{"formula": "MgCaB14", "sg": "Imma, no. 74", "xc": "DFT (r2SCAN)", "volume [Å³/atom]": 8.1}
{"formula": "Co2Ca3Si4O14", "sg": "Cm, no. 8", "xc": "r2SCAN+U", "volume [Å³/atom]": 13.4}
{"formula": "CaFeRhAs2", "sg": "I-4m2", "xc": "DFT (r2SCAN)", "volume [Å³/atom]": 18.0}
{"formula": "C11H13F3O7", "sg": "P21, no. 4", "xc": "r2SCAN+rVV10", "volume [Å³/atom]": 9.5}
{"formula": "CoSc2La", "sg": "P4/mmm, no. 123", "xc": "DFT (r2SCAN)", "volume [Å³/atom]": 23.1}
{"formula": "RhY2Ge", "sg": "P21/m, no. 11", "xc": "DFT (r2SCAN)", "volume [Å³/atom]": 22.3}
{"formula": "Pd2TmSi", "sg": "Pnma, no. 62", "xc": "DFT (r2SCAN)", "volume [Å³/atom]": 17.0}
{"formula": "GaScZnO4", "sg": "R3m, no. 160", "xc": "DFT (r2SCAN)", "volume [Å³/atom]": 11.3}
{"formula": "MoNb2Ta", "sg": "I4/mmm, no. 139", "xc": "DFT (r2SCAN)", "volume [Å³/atom]": 17.3}
{"formula": "ScGdO3", "sg": "R-3, no. 148", "xc": "DFT (r2SCAN)", "volume [Å³/atom]": 13.4, "observed": "ScGdO3 (Pnma): volume = 12.47 Å³/atom (diffraction)"}
{"formula": "Y5Pd2Al", "sg": "I4/mcm", "xc": "DFT (r2SCAN)", "volume [Å³/atom]": 25.5}
{"formula": "Cu5Ga6", "sg": "Immm", "xc": "DFT (r2SCAN)", "volume [Å³/atom]": 14.1}
{"formula": "Rb7N12Se", "sg": "R-3", "xc": "DFT (r2SCAN)", "volume [Å³/atom]": 21.8}
{"formula": "SnPt4La2Ge3", "sg": "P-4m2, no. 115", "xc": "DFT (r2SCAN)", "volume [Å³/atom]": 20.3}
{"formula": "PtPdFe2", "sg": "Cmmm, no. 65", "xc": "DFT (r2SCAN)", "volume [Å³/atom]": 13.8}
{"formula": "Nb3PN", "sg": "Cmcm", "xc": "DFT (r2SCAN)", "volume [Å³/atom]": 13.8}
{"formula": "Fr6H5I", "sg": "C2/m", "xc": "r2SCAN+rVV10", "volume [Å³/atom]": 38.1}
{"formula": "PmPr2K3Se6", "sg": "C2/m, no. 12", "xc": "r2SCAN+rVV10", "volume [Å³/atom]": 30.7}
{"formula": "Rb7DyFe6O34P8", "sg": "P-1, no. 2", "xc": "r2SCAN+U", "volume [Å³/atom]": 14.7}
{"formula": "C4H5N5O4", "sg": "Pc", "xc": "r2SCAN+rVV10", "volume [Å³/atom]": 9.4, "observed": "volume = 9.87 Å³/atom (170 K, diffraction)"}
{"formula": "SrK6Cl8", "sg": "Fm-3m, no. 225", "xc": "r2SCAN+rVV10", "volume [Å³/atom]": 32.4}
{"formula": "Ga5Ni2Ti", "sg": "I4/mmm, no. 139", "xc": "DFT (r2SCAN)", "volume [Å³/atom]": 13.7}
{"formula": "AuPt2Mg3GdLa2", "sg": "Amm2, no. 38", "xc": "DFT (r2SCAN)", "volume [Å³/atom]": 23.3}
{"formula": "Cs2PdIrO6", "sg": "P-3m1", "xc": "DFT (r2SCAN)", "volume [Å³/atom]": 18.5}
{"formula": "ZnPd5P", "sg": "P4/mmm, no. 123", "xc": "DFT (r2SCAN)", "volume [Å³/atom]": 14.7}
{"formula": "ZrTi6Ge4", "sg": "R-3m", "xc": "DFT (r2SCAN)", "volume [Å³/atom]": 16.6}
{"formula": "Cu2NdNaF8", "sg": "I422, no. 97", "xc": "DFT (r2SCAN)", "volume [Å³/atom]": 12.9}
{"formula": "InSb3Se6", "sg": "P21/m, no. 11", "xc": "r2SCAN+rVV10", "volume [Å³/atom]": 27.6}
{"formula": "Sc3IrAg", "sg": "Cmcm", "xc": "DFT (r2SCAN)", "volume [Å³/atom]": 19.3}
{"formula": "Sn2US5", "sg": "C2/c, no. 15", "xc": "r2SCAN+rVV10", "volume [Å³/atom]": 26.0}
{"formula": "CoMnTaTi", "sg": "F-43m, no. 216", "xc": "DFT (r2SCAN)", "volume [Å³/atom]": 13.7}
{"formula": "CuIrNa2H6", "sg": "P-3m1, no. 164", "xc": "DFT (r2SCAN)", "volume [Å³/atom]": 11.3}